Simulation summary

crystal; space group; system; functional; calculated energy gap [eV]; measured
Na2MnSnS4; I-4; on the lattice of Na2MnSnSe4; HSE06; 2.61; unstrained NaSn0.5Mn0.5S2 (alloy, trigonal, R-3m): band gap = 0.7 eV
tetragonal UWN4; P4/mmm; under biaxial strain of +1.5% in the (001) plane; HSE12; 0.00; -
InBi; P4/nmm; +2.4% biaxial strain in the (110) plane, other dimensions held; HSE12; 0.00; -
rhombohedral ScIn3S6; R32; R32 configuration, 38% heteroatomic pairs; HSE12s; 2.36; -
Co6GaAl5; Cmmm; +1% biaxial strain in the (001) plane; HSE06; 0.00; -
C4N5S3; P-1; at 2 GPa; rVV10; 0.00; -
monoclinic Mo3S4Se2; Cm; under biaxial strain of -1.5% in the (001) plane; HSE06+D3; 1.46; -
orthorhombic C6H4BrN3; Fdd2; -; HSE06+D3(BJ); 4.20; -
vacancy-ordered double perovskite Rb2SnCl6; -; constrained to the Cs2SnCl6 lattice; HSE03; 3.75; unstrained Rb2SnCl6 (Fm-3m): optical gap = 4.42 eV (powder, diffuse reflectance)
rhombohedral Hg2CdSn2S5; R3m; -; HSE06; 0.00; -
NbMo2C2; R-3m; -; HSE06; 0.00; -
MnCo2Pb; Fm-3m; +1.5% uniaxial strain along [001], other dimensions held; r²SCAN; 0.00; -
hexagonal Os3Ge; P63/mmc; -; HSE06; 0.00; -
orthorhombic Bi2GeO5; Cmc21; under biaxial strain of +3% in the (001) plane; HSE06; 3.83; Bi2GeO5 (orthorhombic, Cmc21): optical gap = 3.35 eV (powder, nanostructure, from absorption edge near 370 nm, nanosheet microflowers, UV-vis diffuse reflectance)
orthorhombic SrCaMgPAs; Cmc21; under biaxial strain of +2.4% in the (100) plane; r²SCAN; 1.62; -
In3AlP3As; Pm; -; PBEsol+D3(BJ); 0.66; -